Thermal expansion at 300 K: theory against experiment

diamond cubic Si (Fd-3m). Calculations give 2.926 10⁻⁶/K with GGA-PBE, 2.41 10⁻⁶/K with LDA, 2.9 10⁻⁶/K with r²SCAN, 2.9 10⁻⁶/K with r²SCAN, quasi-harmonic to first order, 2.043 10⁻⁶/K with PET-OMAD-S (machine-learned potential) and 2.276 10⁻⁶/K with GGA-PBEsol. Experiment gives 2.5 10⁻⁶/K (diamond, 300 K), 2.62 10⁻⁶/K (at 300 K) and 2.6 10⁻⁶/K (diamond cubic, 300 K).

tetragonal Fe2B (I4/mcm). Calculations give 10.1 10⁻⁶/K with r²SCAN and 9.6 10⁻⁶/K with r²SCAN, quasi-harmonic to first order. Measurements give 7.85 10⁻⁶/K (CuAl2 type) and 8 10⁻⁶/K (approximate, up to about 700 C).

epsilon-Ag3Sn (Pmmn). Calculations give 24.4 10⁻⁶/K with GGA-PBEsol, 23.9 10⁻⁶/K with r²SCAN, quasi-harmonic to first order, 24 10⁻⁶/K with r²SCAN and 20.4 10⁻⁶/K with PBEsol, quasi-harmonic to first order. Measurements give 21 10⁻⁶/K (298 to 333 K) and 22.2 10⁻⁶/K (289 to 509 K).

Te (P3121). Calculations give -4.101 10⁻⁶/K with PET-OMAD-S (machine-learned potential), 29.06 10⁻⁶/K with r²SCAN and 13.91 10⁻⁶/K with GGA-PBEsol. Experiment gives 16.7 10⁻⁶/K (273 to 373 K) and 17 10⁻⁶/K (273 to 373 K, mean linear).

body-centered cubic Mo. Calculations give 4.784 10⁻⁶/K with LDA, 5.474 10⁻⁶/K with PET-OMAD-S (machine-learned potential), 5.42 10⁻⁶/K with GGA-PBE, 5.1 10⁻⁶/K with r²SCAN and 4.982 10⁻⁶/K with GGA-PBEsol. In the lab it is 5.2 10⁻⁶/K (bcc) and 5 10⁻⁶/K (at STP).

calcite-type ScBO3 (R-3c). Calculations give 5.1 10⁻⁶/K with r²SCAN, 5.2 10⁻⁶/K with fully quasi-harmonic phonons in HSE06 (with r²SCAN's k-mesh correction), 4.686 10⁻⁶/K with GGA-PBEsol, 5.3 10⁻⁶/K with PBEsol, fully quasi-harmonic, 5.1 10⁻⁶/K with PBEsol, quasi-harmonic to first order, 5 10⁻⁶/K with r²SCAN, quasi-harmonic to first order, 5.963 10⁻⁶/K with PET-OMAD-S (machine-learned potential) and 5.1 10⁻⁶/K with first-order quasi-harmonic phonons in HSE06 (with r²SCAN's k-mesh correction). Experiment gives 1.24 10⁻⁶/K (calcite type, in the basal plane, 298 K) and 9.72 10⁻⁶/K (calcite type, along c, 298 K).

AlB2-type TiB2. Calculations give 5.1 10⁻⁶/K with r²SCAN, fully quasi-harmonic, 5 10⁻⁶/K with r²SCAN, quasi-harmonic to first order, 4.9 10⁻⁶/K with PBEsol, fully quasi-harmonic, 5.548 10⁻⁶/K with PET-OMAD-S (machine-learned potential), 4.8 10⁻⁶/K with PBEsol, quasi-harmonic to first order, 5 10⁻⁶/K with r²SCAN, 4.646 10⁻⁶/K with GGA-PBEsol and 4.956 10⁻⁶/K with GGA-PBE. Measurements give 8.1 10⁻⁶/K (298 to 1573 K) and 7.5 10⁻⁶/K (approximate mean value).

beta-MoB2 (R-3m). Calculations give 4.8 10⁻⁶/K with r²SCAN. In the lab it is 5.8 10⁻⁶/K (in the basal plane, 300 K, high-temperature X-ray powder diffraction).

β-FeB (Pnma). Calculations give 7.6 10⁻⁶/K with r²SCAN and 7.4 10⁻⁶/K with r²SCAN, quasi-harmonic to first order. In the lab it is 9.5 10⁻⁶/K (approximate, up to about 100 C).

rutile MgF2. Calculations give 9.8 10⁻⁶/K with r²SCAN, 11.6 10⁻⁶/K with fully quasi-harmonic phonons in HSE06 (with r²SCAN's k-mesh correction), 11 10⁻⁶/K with first-order quasi-harmonic phonons in HSE06 (with r²SCAN's k-mesh correction) and 9.708 10⁻⁶/K with GGA-PBEsol. Experiment gives 10.4 10⁻⁶/K (293 K).

CaMoO3 (Pnma). Calculations give 7.8 10⁻⁶/K with r²SCAN+U, quasi-harmonic to first order and 8 10⁻⁶/K with r²SCAN+U. In the lab it is 11 10⁻⁶/K (perovskite, 300 to 1273 K, oxygen-deficient, in air, N2 or H2).

rock-salt NaBr (Fm-3m). Calculations give 34.06 10⁻⁶/K with LDA, 40.68 10⁻⁶/K with PET-OMAD-S (machine-learned potential), 44.34 10⁻⁶/K with GGA-PBE and 39.72 10⁻⁶/K with GGA-PBEsol. Measurements give 43 10⁻⁶/K (NaCl type).

hexagonal Al4SiC4. Calculations give 4.7 10⁻⁶/K with r²SCAN and 4.7 10⁻⁶/K with r²SCAN, quasi-harmonic to first order. In the lab it is 6.2 10⁻⁶/K and 7.16 10⁻⁶/K (polycrystal, 295 to 1473 K).

body-centered cubic W. Calculations give 4.657 10⁻⁶/K with GGA-PBE, 5.202 10⁻⁶/K with PET-OMAD-S (machine-learned potential), 4.392 10⁻⁶/K with GGA-PBEsol and 4.2 10⁻⁶/K with r²SCAN. In the lab it is 4.6 10⁻⁶/K (α).

weberite-type Ca2Sb2O7. Calculations give 7.52 10⁻⁶/K with r²SCAN, quasi-harmonic to first order and 7.9 10⁻⁶/K with r²SCAN. In the lab it is 9.07 10⁻⁶/K (298 to 1273 K, in situ high-temperature powder X-ray diffraction).

VSi2 (P6222). Calculations give 8.3 10⁻⁶/K with a learned potential, quasi-harmonic to first order, on a structure that the potential relaxed and DFT didn't. Experiment gives 11.2 10⁻⁶/K (298 K) and 11 10⁻⁶/K (hexagonal).